Calculated properties

Li2CuBi [Fm-3m] | DFT (PBE) | formation energy -0.20 eV/atom
Ag3Mo [Fm-3m] | DFT (PBE) (remark: not the ground state; without LO-TO splitting) | highest zone-center phonon frequency 165 cm-1
Ge3Hf3N8 [P-6], +2% biaxial strain in the (0001) plane, other dimensions held | rev-vdW-DF2 | calculated band gap 1.45 eV
ZrPdSe4 [P2/m], -1.2% uniaxial strain along [001] | rev-vdW-DF2 | lattice constant a 5.923 Å | lattice constant b 3.774 Å | lattice constant c 6.044 Å | density 6.319 g/cm³ | mean distance to the nearest neighbour 2.599 Å | shortest distance from Se to its first shell of neighbours 2.559 Å
alpha′-CoFe | TPSS | net magnetic moment 2.27 μB/atom; vs experiment: saturation moment per atom = 2.35 μB (CuZn type, 0 K, ordered state)
BaCuFeAs2 [F222] | RPBE | density of states within about 0.4 eV of the Fermi level 0.374 states/eV per atom | largest spin moment on one atom 2.875 μB
zinc-blende InSb [F-43m], +1% biaxial strain in the (001) plane | DFT (PBEsol) | energy relative to the unstrained cell 1.120 meV/atom | mean in-plane stress, positive in tension 0.541 GPa
Ga4Sb3As [P-43m], +1% uniaxial strain along [001] | DFT (PBEsol) | density of states within about 0.2 eV of the Fermi level 0.021 states/eV per atom | energy relative to the unstrained cell 0.455 meV/atom | uniaxial stress, positive in tension 0.605 GPa
Ti3Pd [Pm-3m] | DFT (PBE) | bulk modulus 131 GPa
SnGeSb2Se5 [R3m] | DFT-LDA | formation energy -0.24 eV/atom
Ta3VC2N2 [P3m1] | PET-OMAD-S (machine-learned potential) | elastic constant C44 155.1 GPa | Poisson's ratio (Hill average) 0.254 | longitudinal speed of sound in a polycrystal 6.396 km/s | transverse speed of sound in a polycrystal 3.675 km/s | elastic Debye temperature 556.3 K
Li2PdI6 [I4/mmm] | DFT (PBE) | volume 36.3 Å³/atom
InCl3, sheet, on the lattice of InBr3 | PBE0@PBE | calculated band gap 5.74 eV
Ir4GeSi3 [Pm] | DFT (PBEsol) | density of states within about 0.2 eV of the Fermi level 0.453 states/eV per atom
rutile-type NiF2, (001)-plane biaxial strain: +2% | CHGNet 0.3.0 (machine-learned potential) | volume 11.8 Å³/atom; vs experiment: unstrained NiF2 (P42/mnm): volume = 11.12 Å³/atom (diffraction)
ZnAl2ZrN4 [Pm], at p = 3 GPa | GLLB-SC | calculated smallest direct gap 4.250 eV